Simulation summary

When CaMgRh2N2 (P4/mmm) is calculated with HSEsol, the average volume per atom is 14.1 Å³ per atom.

We ran r2SCAN on Lu3YSb2Te2 (Cm) and found that its average volume per atom is 28.3 Å³ per atom.

We ran PET-MAD-S 1.6 (machine-learned potential) on In2Ga4As5Sb (P3m1) and found that its average volume per atom is 25.7 Å³ per atom.

We ran r2SCAN on Sr5MgSe4S2 (C2/m) and found that its average volume per atom is 28.2 Å³ per atom.

When LaCaNaH6 (P3) is calculated with HSE06, the average volume per atom is 12.7 Å³ per atom.

When In2SnGeN4 (I-42m) is calculated with HISS, the average volume per atom is 14.7 Å³ per atom.

We ran vdW-DF2 on ZnAgIn2 (P4mm) and found that its average volume per atom is 26.5 Å³ per atom.

When K2NiF4-type ZrBa2O4 (at 3 GPa) is calculated with LDA, the average volume per atom is 15.9 Å³ per atom. When ZrBa2O4 (I4/mmm) at ambient pressure is measured, the volume is 17.16 Å³/atom (diffraction).

We ran HSE06 on Au3Ni (P63/mmc) and found that its average volume per atom is 15.8 Å³ per atom.

We ran PBEsol on Li2Al2SSe3 (C2) and found that its average volume per atom is 22.0 Å³ per atom.

When Au2S (Pn-3m) (at 4 GPa) is calculated with rMS-RPBEl, the average volume per atom is 23.5 Å³ per atom. Experimentally, Au2S (Pn-3m) at ambient pressure has a volume of 21.09 Å³/atom (diffraction).

We ran PBEsol on TaLaO4 (Cmc2_1) and found that its average volume per atom is 13.5 Å³ per atom. Measurements on it find a volume of 13.72 Å³/atom (diffraction).

We ran r2SCAN on AlB2P2As (I-4m2) (+3% biaxial strain in the (100) plane) and found that its average volume per atom is 15.9 Å³ per atom.

We ran HSE06 on Sr4GeSeI2 (P2/m) and found that its average volume per atom is 37.0 Å³ per atom.

We ran r2SCAN on NiRu2W (P4/mmm) (+1% uniaxial strain along [001]) and found that its average volume per atom is 13.3 Å³ per atom.

We ran SevenNet-l3i5 (machine-learned potential) on Mg2OS (Cm) and found that its average volume per atom is 16.6 Å³ per atom.

We ran PBEsol on HfInSe (P4/nmm) and found that its average volume per atom is 20.8 Å³ per atom.

When Sn3Cd3S4Se2 (P3m1) is calculated with PET-OMat-S (machine-learned potential), the average volume per atom is 23.8 Å³ per atom.

We ran r2SCAN on Al2Pd4YLu (P-6m2) and found that its average volume per atom is 18.4 Å³ per atom.

We ran PBEsol on Hf2InN (R3m) and found that its average volume per atom is 16.4 Å³ per atom.

We ran PBEsol on CdNaRbSe2 (I-4m2) and found that its average volume per atom is 28.4 Å³ per atom.

We ran r2SCAN on Y4CdSe7 (Cm) and found that its average volume per atom is 25.7 Å³ per atom.

When Pt2ZrLaGe2 (P-3m1) is calculated with rev-vdW-DF2, the average volume per atom is 20.1 Å³ per atom.

We ran MACE-MPA-0 (machine-learned potential) on PbHf3Ba4O12 (P4/mmm) and found that its average volume per atom is 15.3 Å³ per atom.

We ran LDA on Pd2AlIn3 (Pn-3m) and found that its average volume per atom is 19.7 Å³ per atom.

When NaKF2 (R-3m) is calculated with r2SCAN+D4+SOC, the average volume per atom is 22.7 Å³ per atom.

When ZnAgYLa (F-43m) is calculated with AM05, the average volume per atom is 24.1 Å³ per atom.

When Au2YSi2 (I4/mmm) is calculated with PBEsol, the average volume per atom is 18.0 Å³ per atom.

When AlZnBO4 (I-4) is calculated with PET-MAD-S 1.6 (machine-learned potential), the average volume per atom is 10.1 Å³ per atom.

When ZrTiPd2Cu2Al2 (P-4m2) is calculated with MS-PBEl, the average volume per atom is 15.1 Å³ per atom.

When InGeScTe3 (C2) is calculated with r2SCAN+rVV10, the average volume per atom is 28.7 Å³ per atom.

When PbSnZn2Mg2O8 (C2/m) is calculated with PBEsol, the average volume per atom is 11.8 Å³ per atom.